First-principles data

When CdSiP2 (I-42d) is measured, the formation enthalpy is -108.8 kJ/mol. According to r²SCAN0, tetragonal cadmium silicon phosphide [#122] has a formation energy from the elements of -0.32 eV atom⁻¹.
Experimentally, SnGa4S7 (Pc) has a volume of 22.91 Å³/atom (293 K, diffraction). According to r2SCAN meta-GGA, monoclinic SnGa4S7 [#7] has a volume per atom of 23.5 A^3/atom.
Experiment gives SmAlO3 (Pnma) a volume of 10.46 Å³/atom (diffraction). At the r²SCAN+rVV10 level, SmAlO3 [Pnma] shows a volume per atom of 10.3 A^3/atom.
In experiments on ErPO4 (I41/amd), the highest zone-centre phonon is 1058 cm⁻¹ (295 K, micro-Raman). At the r²SCAN+D3 level, xenotime erbium orthophosphate (remark: without LO-TO splitting) shows a highest-frequency Γ mode without LO–TO splitting of 1073 cm⁻¹.